First-principles data

Within HSE06, LiCuO2 (space group C2/m, No. 12) is found to have a calculated direct band gap of 2.81 eV.
Within HSE06, GeO2 (space group Ia-3, No. 206) is found to have a calculated direct band gap of 5.01 eV. When GeO2 (rutile, P42/mnm) is measured, the band gap is 4.68 eV (10 K, optical absorption).
Within HSE06, Ba5Sn4O13 (space group I4/mmm, No. 139) is found to have a calculated direct band gap of 3.20 eV and a calculated band gap with SOC of 2.91 eV.
Mo2O5(SO4) (space group P-1, No. 2) was studied in HSE06+D3, where its calculated direct band gap equals 2.66 eV, its calculated band gap with SOC equals 2.64 eV, its crystallographic density Dx equals 4.01 g/cm³ and its ΔE vs. competing phases equals 61 meV/atom.